DFT results

[RPBE] AuTeI (space group P21/c) (remark: it relaxed far from the starting structure): calculated energy band gap = 1.14 eV [experiment: optical gap 0.9 eV (approximate value, spectral reflectance)]
[HSE] covellite CuS (space group No. 194): calculated energy band gap = 0.00 eV
[G0W0@r2SCAN, plus r2SCAN's shift by spin-orbit coupling] In2Te3 (space group No. 44), structure relaxed with r2SCAN+rVV10: calculated minimum direct band gap = 1.09 eV [experiment: In2Te3 (F-43m): smallest direct gap 1.14 eV (298 K)]
[PBE+U] PdCrO2 (space group R-3m): compression modulus = 168 GPa
[MS2] antifluorite K2O (space group Fm-3m): calculated minimum direct band gap = 2.49 eV
[PBEsol-1/2] CeMoO4Cl (space group No. 7), geometry optimized at the r²SCAN+U level: calculated minimum direct band gap = 0.14 eV
[rev-vdW-DF2] Fe2Ge3 (space group No. 116): Fe spin moment = 0.00 μB
[revPBE+D3] CoP (space group Pnma): volume per atom = 10.8 A^3/atom [experiment: volume 11.66 Å³/atom (diffraction)]
[mTASK] Sr2Si5N8 (space group No. 31), using the r²SCAN-relaxed structure: calculated energy band gap = 5.21 eV [experiment: optical gap 4.4 eV (approximate, reflection spectrum)]
[r2SCAN+D4] MgCr2O4 (space group No. 63): c33 = 393 GPa, c44 = 134 GPa, c66 = 135 GPa
[r2SCAN+D4] Nd3Ni13B2 (space group P6/mmm): ΔH_f = -0.34 eV per atom
[HSEsol] AlI3 (space group No. 14): calculated minimum direct band gap = 4.15 eV